Calculated properties

Q: What does DFT-r2SCAN give for CdLa₂SiO₆ (R3̄) (remark: without LO-TO splitting)?
A: The top optical phonon is 733 cm⁻¹.

Task: estimate the DFT-r2SCAN result for ZrNbSn (I4/mmm) (+2% biaxial strain in the (110) plane) (remark: without LO-TO splitting).
Answer: top optical phonon 230 cm⁻¹

Task: estimate the DFT-r2SCAN result for Sn4SSe3 (Pmmm) (remark: without LO-TO splitting).
Answer: top optical phonon 170 cm⁻¹

Q: What does SevenNet-l3i5 (machine-learned potential) give for NaAgAsCl₆ (C2) (remark: without LO-TO splitting)?
A: The top optical phonon is 248 cm⁻¹.

Q: What does DFT-r2SCAN give for CdHg₃ZnSe₅ (R3m) (remark: without LO-TO splitting)?
A: The top optical phonon is 217 cm⁻¹.

Q: What does DFT-HSE06 give for wurtzite ZnO (P63mc) (-2.4% biaxial strain in the (10-10) plane) (remark: without LO-TO splitting)?
A: The top optical phonon is 558 cm⁻¹.
Experiment gives ZnO (P63mc) a highest zone-centre phonon of 552 cm⁻¹ (the silent B1 mode, at 10 K, by inelastic neutron scattering, on a single crystal).

Q: What does DFT-HSE06 give for YIn (Cmcm) (remark: doubtful: it relaxed to a cell whose proportions differ from the given one's by over 8%; without LO-TO splitting)?
A: The top optical phonon is 166 cm⁻¹.

Q: What does HSE12s give for L12 MnNi3 (Pm-3m) (+0.8% biaxial strain in the (001) plane) (remark: doubtful: the cell isn't fully relaxed; without LO-TO splitting)?
A: The top optical phonon is 275 cm⁻¹.

Q: What does DFT-PBEsol give for Sr₃Al₂As₃P (C2) (+1.2% uniaxial strain along [100]) (remark: without LO-TO splitting)?
A: The top optical phonon is 387 cm⁻¹.

Q: What does PET-MAD-S 1.6 (machine-learned potential) give for AgAl₂S₃I (Cm) (remark: without LO-TO splitting)?
A: The top optical phonon is 457 cm⁻¹.

Task: estimate the DFT-r2SCAN result for Mg₂CdZnSe₄ (P3m1) (remark: without LO-TO splitting).
Answer: top optical phonon 321 cm⁻¹

Q: What does DFT-PBEsol give for Co₂NiAl₃ (C2/m) (-4.5% biaxial strain in the (001) plane) (remark: without LO-TO splitting)?
A: The top optical phonon is 457 cm⁻¹.